Simulation summary

| Compound | Symmetry | Case | Method | Remark | Result | observed |
|---|---|---|---|---|---|---|
| Cu2 Ga1 Ni2 Zr1 | Imm2 | (001) biaxial strain, ε = +1% | vdW-DF | - | average DOS within approximately ±0.2 eV of the Fermi level 0.724 states/eV per atom | - |
| NbVC | P4/nmm | - | r2SCAN | - | average DOS within approximately ±0.2 eV of the Fermi level 0.388 states/eV per atom; orientationally averaged unscreened plasma frequency 5.051 eV; intraband plasma energy for polarisation parallel to the basal plane 5.488 eV; intraband plasma frequency ωp (E ∥ c) 4.035 eV; direction-averaged ρλ 11.53 10⁻¹⁶ Ω m²; basal-plane ρλ 9.646 10⁻¹⁶ Ω m² | - |
| Mo1 S5 Te1 V2 | P3m1 | - | rVV10 | - | average DOS within approximately ±0.2 eV of the Fermi level 0.399 states/eV per atom; spin polarisation near the Fermi level -56.35 %; largest atomic spin magnetic moment 0.739 μ_B | - |
| SrFeCoSi2 | I-4m2 | +1.5% biaxial strain in the (001) plane | rSCAN | - | average DOS within approximately ±0.2 eV of the Fermi level 0.535 states/eV per atom | - |
| C5 Sn3 | P-43m | - | LDA | - | average DOS within approximately ±0.2 eV of the Fermi level 0.140 states/eV per atom | - |
| Ga1 Ge1 In1 Te3 | I4mm | (100) biaxial strain, ε = -1% | r2SCAN | doubtful: the average over energy may be far from the value at the Fermi level itself, and can even change the other way | average DOS within approximately ±0.2 eV of the Fermi level 0.340 states/eV per atom | - |
| Cu1 In1 Ni2 | I4/mmm | - | MS-B86bl | - | average DOS within approximately ±0.2 eV of the Fermi level 0.384 states/eV per atom; average Fermi velocity 6.374 10⁵ m/s | - |
| As1 C2 Sb1 Y4 | P-6m2 | - | optB88-vdW | - | average DOS within approximately ±0.2 eV of the Fermi level 0.317 states/eV per atom | - |
| Al1 Ni1 Ru1 Ti1 | P4mm | - | OFR2 | - | average DOS within approximately ±0.2 eV of the Fermi level 0.351 states/eV per atom; average Fermi velocity 3.886 10⁵ m/s | - |
| Au1 Pd1 Zn1 | I4mm | (001) biaxial strain, ε = +0.75% | r2SCAN+SOC | - | average DOS within approximately ±0.2 eV of the Fermi level 0.303 states/eV per atom; average Fermi velocity 8.625 10⁵ m/s | - |
| Ti2PdPtZn2In2 | P-4m2 | - | PBEsol+SOC | - | average DOS within approximately ±0.2 eV of the Fermi level 0.526 states/eV per atom | - |
| Ag2 Al3 Ti1 | Pm | fixed TiCu2Al3 cell | LDA | - | average DOS within approximately ±0.2 eV of the Fermi level 0.346 states/eV per atom | - |
| Ca1 Lu1 Zn1 | I4mm | fixed CaLaZn cell | HSE06 | - | average DOS within approximately ±0.2 eV of the Fermi level 0.692 states/eV per atom; average Fermi velocity 4.592 10⁵ m/s | - |
| Cu1 Sr2 Zn1 | Amm2 | fixed Sr2IrZn cell | SCAN | - | average DOS within approximately ±0.2 eV of the Fermi level 0.622 states/eV per atom; average Fermi velocity 4.475 10⁵ m/s | - |
| Ba1 Si2 | I41/amd | - | PBEsol+SOC | - | average DOS within approximately ±0.2 eV of the Fermi level 0.313 states/eV per atom | - |
| delafossite PdCoO2 | - | +1.5% [0001] uniaxial strain | PBEsol | - | average DOS within approximately ±0.2 eV of the Fermi level 0.182 states/eV per atom; average Fermi velocity 4.757 10⁵ m/s; orientationally averaged unscreened plasma frequency 3.467 eV; intraband plasma energy for polarisation parallel to the basal plane 4.235 eV; direction-averaged ρλ 22.58 10⁻¹⁶ Ω m²; basal-plane ρλ 15.16 10⁻¹⁶ Ω m² | unstrained PdCoO2 (R-3m): plasma energy = 4.09 eV (single crystal, in the basal plane, Drude fit to the optical conductivity) |
| Ni1 Pr1 Si1 | P4/nmm | - | HSE06 | - | average DOS within approximately ±0.2 eV of the Fermi level 0.547 states/eV per atom; spin polarisation near the Fermi level 22.48 %; largest atomic spin magnetic moment 2.055 μ_B | - |
| Cu1 Nb3 Ru4 | I4/mmm | (001) biaxial strain, ε = -3.6% | WC | doubtful | average DOS within approximately ±0.2 eV of the Fermi level 0.403 states/eV per atom | - |
| V6RhNi | Pm-3 | - | WC | - | average DOS within approximately ±0.2 eV of the Fermi level 1.042 states/eV per atom | - |
| Ag1 Cs1 F6 Fr2 | Fm-3m | - | LDA | - | average DOS within approximately ±0.2 eV of the Fermi level 0.894 states/eV per atom | - |
| C1 Si6 Sn3 | Imm2 | +3% biaxial strain in (001), no Poisson relaxation | HSE12s | - | average DOS within approximately ±0.2 eV of the Fermi level 0.094 states/eV per atom; ΔE vs. the undeformed cell 22.20 meV/atom; average in-plane normal stress (+ tensile, − compressive) 5.186 GPa | - |
| Ag3 Mg1 Pd2 | P6/mmm | - | r2SCAN | - | average DOS within approximately ±0.2 eV of the Fermi level 0.281 states/eV per atom | - |
| Co1 Ni4 Ru3 | P4/mmm | - | PBEsol+SOC | - | average DOS within approximately ±0.2 eV of the Fermi level 1.487 states/eV per atom; largest atomic spin magnetic moment 1.734 μ_B; maximum magnitude of the site-projected orbital moment 0.103 μ_B | - |
| Si1 Sr1 Zn1 | P63/mmc | - | LDA+SOC | - | average DOS within approximately ±0.2 eV of the Fermi level 0.247 states/eV per atom | - |